Computed values

crystal & symmetry & system & functional & result & experimental value \\
\hline
InAuBaGe$_{2}$ & I4mm & - & r²SCAN+SOC & density of electronic states g(E) within roughly 0.2 eV on either side of the Fermi level 0.347 states/eV per atom & - \\
Ga$_{2}$InGe & R$\bar{3}$m & - & mBEEF & density of electronic states g(E) within roughly 0.2 eV on either side of the Fermi level 0.414 states/eV per atom; Fermi velocity averaged over the Fermi surface 11.60 10⁵ m/s & - \\
KGeO3 & P4mm & - & PBEsol & density of electronic states g(E) within roughly 0.2 eV on either side of the Fermi level 1.010 states/eV per atom; free-carrier plasma energy averaged over all directions 2.591 eV; free-carrier plasma energy in the ab plane 3.160 eV; ħω_p,c 0.410 eV; directionally averaged resistivity–mean free path product 20.57 10⁻¹⁶ Ω m²; bulk resistivity × MFP, basal plane 14.53 10⁻¹⁶ Ω m² & - \\
Co$_{3}$YB$_{2}$ & P6/mmm & pressure: 15 GPa & r²SCAN & density of electronic states g(E) within roughly 0.2 eV on either side of the Fermi level 0.484 states/eV per atom & - \\
ordered InP$_{0.5}$Sb$_{0.5}$ & C2/m & - & r²SCAN & density of electronic states g(E) within roughly 0.2 eV on either side of the Fermi level 0.454 states/eV per atom; Fermi velocity averaged over the Fermi surface 7.980 10⁵ m/s; VRH shear modulus G 25.36 GPa; VRH Young's modulus 67.41 GPa; Poisson's ratio (Voigt–Reuss–Hill average) 0.329; longitudinal wave velocity of the polycrystalline aggregate 3.910 km/s & - \\
ordered Hf$_{1.5}$Zr$_{0.5}$N & Amm2 & - & PBEsol & density of electronic states g(E) within roughly 0.2 eV on either side of the Fermi level 0.423 states/eV per atom & - \\
V$_{2}$Ta Laves phase & Fd$\bar{3}$m & - & PBEsol & density of electronic states g(E) within roughly 0.2 eV on either side of the Fermi level 1.514 states/eV per atom; VRH shear modulus G 40.29 GPa; VRH Young's modulus 113.7 GPa; C11 277.3 GPa; C12 180.1 GPa; C44 35.52 GPa & shear modulus 47.8 GPa (10 K, resonant ultrasound spectroscopy); V2Ta (alloy, Im-3m): Young's modulus 143.8 GPa (295 K, resonant ultrasound spectroscopy) \\
hcp lutecium & - & - & r²SCAN & density of electronic states g(E) within roughly 0.2 eV on either side of the Fermi level 1.646 states/eV per atom; Fermi velocity averaged over the Fermi surface 3.036 10⁵ m/s; free-carrier plasma energy averaged over all directions 4.113 eV; free-carrier plasma energy in the ab plane 3.420 eV; ħω_p,c 5.229 eV; directionally averaged resistivity–mean free path product 10.06 10⁻¹⁶ Ω m² & - \\
InMg$_{7}$ & Fm$\bar{3}$m & - & r²SCAN & density of electronic states g(E) within roughly 0.2 eV on either side of the Fermi level 0.398 states/eV per atom & - \\
Sc$_{2}$PBi & P6$_{3}$/mmc & +1% (11$\bar{2}$0) biaxial strain & HSE06 & density of electronic states g(E) within roughly 0.2 eV on either side of the Fermi level 0.289 states/eV per atom; strain energy per atom 1.938 meV atom⁻¹; half-trace of the in-plane stress tensor (compression negative) 1.308 GPa & - \\
Zr4InGa & C2/m & - & HSE12s+SOC & density of electronic states g(E) within roughly 0.2 eV on either side of the Fermi level 0.442 states/eV per atom & - \\
Cu$_{4}$Mo & R$\bar{3}$m & same cell size and shape as MoPd$_{4}$ & PBEsol & density of electronic states g(E) within roughly 0.2 eV on either side of the Fermi level 0.581 states/eV per atom & - \\
ZrVW2N2 & Amm2 & on the lattice of ZrTiW2N2 & HSE06 & density of electronic states g(E) within roughly 0.2 eV on either side of the Fermi level 0.453 states/eV per atom & - \\
L13 CuPt$_{3}$ & - & - & PBEsol & density of electronic states g(E) within roughly 0.2 eV on either side of the Fermi level 0.841 states/eV per atom; free-carrier plasma energy averaged over all directions 7.435 eV; directionally averaged resistivity–mean free path product 5.890 10⁻¹⁶ Ω m² & - \\
IrRu$_{2}$Hf$_{3}$ & P4/mmm & - & optB88-vdW & density of electronic states g(E) within roughly 0.2 eV on either side of the Fermi level 0.523 states/eV per atom & - \\
AlB2-type magnesium diboride & P6/mmm & +1.5% [11$\bar{2}$0] uniaxial strain & LDA & density of electronic states g(E) within roughly 0.2 eV on either side of the Fermi level 0.233 states/eV per atom; Fermi velocity averaged over the Fermi surface 8.381 10⁵ m/s; strain energy per atom 2.799 meV atom⁻¹; applied uniaxial stress (σ > 0 for tension) 6.390 GPa & - \\
famatinite (Cu$_{3}$SbS$_{4}$) & - & - & r²SCAN+SOC & density of electronic states g(E) within roughly 0.2 eV on either side of the Fermi level 0.146 states/eV per atom & - \\
Sc2PdAg & Fm-3m & - & HSEsol & density of electronic states g(E) within roughly 0.2 eV on either side of the Fermi level 0.557 states/eV per atom; Fermi velocity averaged over the Fermi surface 6.748 10⁵ m/s & - \\
Nb$_{2}$TaTi & Pmmm & - & r²SCAN & density of electronic states g(E) within roughly 0.2 eV on either side of the Fermi level 1.561 states/eV per atom; Fermi velocity averaged over the Fermi surface 4.080 10⁵ m/s; free-carrier plasma energy averaged over all directions 7.333 eV; directionally averaged resistivity–mean free path product 4.683 10⁻¹⁶ Ω m² & - \\
Ag$_{2}$BaAs$_{2}$ & P4/mmm & - & WC & density of electronic states g(E) within roughly 0.2 eV on either side of the Fermi level 0.392 states/eV per atom & - \\
InMoCa$_{2}$N & P4/mmm & - & optB86b-vdW & density of electronic states g(E) within roughly 0.2 eV on either side of the Fermi level 0.906 states/eV per atom; spin polarization around the Fermi energy -41.88 %; largest atomic spin magnetic moment 0.755 μB & - \\
Cu$_{2}$NiNb & Pmmn & - & HSE06 & density of electronic states g(E) within roughly 0.2 eV on either side of the Fermi level 0.421 states/eV per atom & - \\
Al$_{3}$CuNiPdY$_{3}$ & P$\bar{6}$ & - & WC & density of electronic states g(E) within roughly 0.2 eV on either side of the Fermi level 0.751 states/eV per atom & - \\
Al$_{3}$NiRh$_{2}$Ti$_{2}$Hf & Amm2 & - & HSE06 & density of electronic states g(E) within roughly 0.2 eV on either side of the Fermi level 0.128 states/eV per atom & - \\
W$_{2}$TaHfC$_{4}$ & Cmmm & - & PBEsol & density of electronic states g(E) within roughly 0.2 eV on either side of the Fermi level 0.352 states/eV per atom; VRH shear modulus G 215.5 GPa; VRH Young's modulus 534.0 GPa; Poisson's ratio (Voigt–Reuss–Hill average) 0.239; longitudinal wave velocity of the polycrystalline aggregate 6.499 km/s; v$_{t}$ (polycrystal) 3.805 km/s & - \\
ordered GaP$_{0.5}$Sb$_{0.5}$ & P3m1 & +0.5% [1$\bar{1}$00] uniaxial strain & r²SCAN & density of electronic states g(E) within roughly 0.2 eV on either side of the Fermi level 0.024 states/eV per atom; strain energy per atom 0.207 meV atom⁻¹; applied uniaxial stress (σ > 0 for tension) 0.537 GPa & - \\
NiRu2Al3 & P-3m1 & - & LDA & density of electronic states g(E) within roughly 0.2 eV on either side of the Fermi level 0.230 states/eV per atom & - \\
Pt4Si3Ge & Pm & - & WC & density of electronic states g(E) within roughly 0.2 eV on either side of the Fermi level 0.239 states/eV per atom & - \\
AlAuNb & I4mm & - & PBEsol & density of electronic states g(E) within roughly 0.2 eV on either side of the Fermi level 0.576 states/eV per atom; Fermi velocity averaged over the Fermi surface 3.805 10⁵ m/s; VRH shear modulus G 62.73 GPa; VRH Young's modulus 167.5 GPa; C11 240.8 GPa; C12 128.3 GPa & - \\
ZnZrSc$_{2}$ & P4mm & - & r²SCAN+SOC & density of electronic states g(E) within roughly 0.2 eV on either side of the Fermi level 1.121 states/eV per atom; Fermi velocity averaged over the Fermi surface 1.834 10⁵ m/s & - \\
V6C3N & R3 & - & optB88-vdW & density of electronic states g(E) within roughly 0.2 eV on either side of the Fermi level 0.672 states/eV per atom & - \\
Hf$_{3}$Te$_{2}$ & I4/mmm & - & optB88-vdW & density of electronic states g(E) within roughly 0.2 eV on either side of the Fermi level 0.510 states/eV per atom & - \\